{"compound": "AuF4Pt", "space_group": "C2/m", "method": "GGA-PBEsol", "volume [A^3/atom]": 15.7}
{"compound": "Pt2S6Zr", "space_group": "C2/m", "system": "under uniaxial strain of -1.5% in the [010] direction", "method": "HSE06+D3", "unit cell dimension a [angstrom]": 13.40, "b-axis lattice constant [angstrom]": 3.513, "unit cell dimension c [angstrom]": 8.043, "mass density [g/cm^3]": 6.154, "avg. NN distance rNN [angstrom]": 2.396, "shortest S–X distance (X in the first shell) [angstrom]": 2.346}
{"compound": "CSnY2", "space_group": "P6_3/mmc", "method": "PET-OMat-S (machine-learned potential)", "B0 [GPa]": 73}
{"compound": "NiO3Ti", "space_group": "R32", "system": "biaxially strained by -4.5% in the (0001) plane, cell otherwise fixed", "method": "GGA-PBEsol", "remark": "not the ground state; doubtful: the cell isn't fully relaxed", "theoretical energy band gap [eV]": 0.00}
{"compound": "Cl2OS", "space_group": "P2_1/m", "method": "r2SCAN+D3(BJ)", "theoretical smallest valence-to-conduction band gap at the same k-point [eV]": 3.928}
{"compound": "Mn2FeCoNi2", "space_group": "P3m1", "system": "+1.5% shear strain between [11-20] and [1-100]", "method": "MEAM (force field)", "elastic strain energy [meV/atom]": 0.503, "shearing stress [GPa]": 0.918}
{"compound": "Cd2Hg2SeTe3", "space_group": "P3m1", "method": "r²SCAN", "volume [A^3/atom]": 33.9}
{"compound": "BiPd2", "space_group": "Cmc2_1", "method": "r2SCAN+SOC", "heat of formation [eV atom⁻¹]": -0.16}
{"compound": "GaIn3SSe3", "space_group": "Cm", "system": "under biaxial strain of -1% in the (100) plane", "method": "HSE06+D3", "unit cell dimension a [angstrom]": 17.13, "b-axis lattice constant [angstrom]": 3.874, "unit cell dimension c [angstrom]": 6.727, "mass density [g/cm^3]": 5.123, "avg. NN distance rNN [angstrom]": 2.516, "shortest Se–X distance (X in the first shell) [angstrom]": 2.449}
{"compound": "OV2", "space_group": "P-3m1", "method": "WC", "average DOS within approximately ±0.2 eV of the Fermi level [states/eV per atom]": 0.709, "mean Fermi velocity ⟨vF⟩ [10⁵ m/s]": 2.444}
{"compound": "HfO2", "space_group": "P4_2/nmc", "method": "DFT-LDA", "theoretical energy band gap [eV]": 4.48, "measured": "HfO2 (monoclinic, P21/c): band gap 6.0 eV (approximate)"}
{"compound": "Co2Cu3In5", "space_group": "P3m1", "method": "AM05", "net spin moment [Bohr magnetons per atom]": 0.13}
{"compound": "MoSe2", "space_group": "C2/m", "method": "DFT-LDA", "B0 [GPa]": 56, "measured": "MoSe2 (2H, P63/mmc): bulk modulus 45.7 GPa (high-pressure X-ray diffraction)"}
{"compound": "La2LuO6Y", "space_group": "P-3m1", "method": "vdW-DF-C09", "me* [m_0]": 0.47}
{"compound": "AgLiNaTaTe4", "space_group": "P222", "method": "HSE", "theoretical energy band gap [eV]": 2.12}
{"compound": "ClOSc", "space_group": "Pmmn", "method": "r2SCAN+D3(BJ)", "unit cell dimension a [angstrom]": 3.465, "b-axis lattice constant [angstrom]": 3.956, "unit cell dimension c [angstrom]": 8.062, "mass density [g/cm^3]": 2.897, "avg. NN distance rNN [angstrom]": 2.218, "measured": "a = 3.466 Å (single crystal, 295 K, single-crystal X-ray diffraction, on the paper's own axes)"}